DFT results

HSE06@PBE gives mercury telluride (HgTe) in P3221 a computed band gap of 1.01 eV. As measured, HgTe (F-43m) has a band gap of 0.0 eV (300 K). HSE06@PBE gives a two-dimensional (2D) nanosheet of InGaSSe (bilayer, one layer rotated by 180°, S directly above Se) (remark: doubtful) an electron affinity of 3.71 eV. PET-OMat-S (machine-learned potential) gives AlGaP2 in P3m1 (superlattice period 4 + 4) a volume of 20.9 Å³/atom. MACE-MPA-0 (machine-learned potential) predicts that Mg3AsP in P-3m1 (superlattice period 2 + 2) has a formation energy of -0.60 eV/atom. PET-MAD-S 1.6 (machine-learned potential) predicts that Ta2Ti2Si3Ge in Pmmm (1 + 1 superlattice) has a shear modulus (Hill average) of 65.78 GPa, a Young's modulus (Hill average) of 171.2 GPa and a highest zone-centre vibration of the computed cell of 398.5 cm⁻¹. rVV10 gives Mg3Sb2As2P2 in Cmm2 (superlattice period 1 + 1) a volume of 27.8 Å³/atom. SevenNet-0 (machine-learned potential) predicts that Li2CuHgSb2 in P3m1 (superlattice period 2 + 2) has a formation energy of -0.29 eV/atom. DFT (PBEsol) predicts that orthorhombic platinum silicide in Pnma has a volume of 14.9 Å³/atom. In the lab, it shows a volume of 14.95 Å³/atom (diffraction). DFT (PBEsol) predicts that SnGe3Te2Se2 in R3m (superlattice period 2 + 2) (remark: doubtful) has a hole mass (harmonic mean over directions) of 0.142 m_e. DFT (PBE) predicts that GeZrO4 in Pc has a formation energy of -2.49 eV/atom. WC predicts that Nb2CN in P-6m2 (superlattice period 1 + 1) has a volume of 10.9 Å³/atom. DFT (PBE) gives face-centered cubic rhodium a density of states within about 0.4 eV of the Fermi level of 1.439 states/eV per atom, a Drude plasma energy (mean over directions) of 9.861 eV and a resistivity times mean free path, ρλ (mean over directions) of 3.277 10⁻¹⁶ Ω m². Experimentally, it has a plasma energy of 4.16 eV (from infrared Drude fit, optical). Experimentally, Rh (Fm-3m) has a product of resistivity and mean free path of 4.5 10⁻¹⁶ Ω m² (film, by Fuchs' model, Fuchs-Sondheimer fit of resistivity against thickness). DFT (PBEsol) gives W2CrMoN4 in P-6m2 (superlattice period 2 + 2) a density of states within about 0.4 eV of the Fermi level of 0.488 states/eV per atom. DFT (r2SCAN) predicts that Pd2SiGe in Pmc21 (superlattice period 1 + 1) has a density of states within about 0.4 eV of the Fermi level of 0.252 states/eV per atom. DFT (PBEsol) predicts that Co4NiPtCu2 in P2/m (superlattice period 1 + 1) has a density of 11.26 g/cm³, a mean distance to the nearest neighbour of 2.475 Å, a lattice constant a of 4.309 Å, a lattice constant b of 2.555 Å, a lattice constant c of 8.412 Å and a β of the conventional cell of 100.8 °. PBE+D3(BJ) predicts that a two-dimensional (2D) nanosheet of bismuth selenide (Bi2Se3) (bilayer, one layer rotated by 180°, Se directly above Bi) has a lattice constant a of 4.123 Å, a mean distance to the nearest neighbour of 2.899 Å, a height between the outermost atoms of 16.68 Å and a spacing of the two layers' centres of 9.657 Å.